DFT results

PBEsol run on SiWO4 (space group Cmmm, no. 65) finished: lowest optical-branch frequency at the BZ center (negative for an imaginary mode) = 134.6 cm^-1
PW91 run on GaIn3As4 (space group R3m, no. 160) finished: calculated bandgap = 0.00 eV [observed: GaIn3As4 (alloy, F-43m): band gap = 0.57 eV (13 K, photoluminescence)]
HSE06@PBE run on InAl5Sb6 (space group C222, no. 21), +3.6% uniaxial strain along [100] finished: calculated bandgap = 1.53 eV
GFN1-xTB (tight binding) run on Al4PAs2Sb (space group Pm, no. 6), +2.4% uniaxial strain along [001] finished: E_strain = 2.895 meV/atom, stress along the uniaxial loading direction (positive for tension) = 1.685 GPa
optB88-vdW run on In3AlN4 (space group R3m, no. 160), -3% biaxial strain in the (10-10) plane, other dimensions held finished: calculated lowest direct band-gap energy E_dir = 0.437 eV
PBEsol run on MnPtGa (space group P63/mmc), +0.5% uniaxial strain along [1-100] finished: magnetic moment per atom = 1.13 Bohr magnetons per atom [observed: MnPtGa (P63/mmc): net moment = 1.1 μB/atom (saturated by a field of about 0.5 T along c, from 2 to 50 K, by magnetometry, on a single crystal)]
rSCAN run on Sr2SnTiO6 (space group Fm-3m), +2.4% uniaxial strain along [110] finished: calculated bandgap = 3.42 eV
PBE run on eta-AuSn4 (space group Ccce, no. 68), -0.8% biaxial strain in the (010) plane finished: density of electronic states g(E) within roughly 0.2 eV on either side of the Fermi level = 0.454 states/eV per atom, mean biaxial stress (tension positive) = -0.750 GPa
HSEsol run on Cu2CdSnO4 (space group P-3m1, no. 164) finished: calculated bandgap = 0.00 eV
r2SCAN+D3(BJ) run on GeHg2SnO5 (space group P3m1), at 3 GPa finished: calculated bandgap = 0.00 eV
MACE-MPA-0 (machine-learned potential) run on cubic BaSnO3 (space group Pm-3m, no. 221) finished: mean atomic volume = 14.6 Å^3/atom [observed: volume = 13.87 Å³/atom (diffraction)]
LDA run on In4GaP5 (space group R3m, no. 160) (remark: doubtful: the gap is so narrow that the bands may be inverted) finished: harmonic mean of the directional hole effective masses = 0.083 mₑ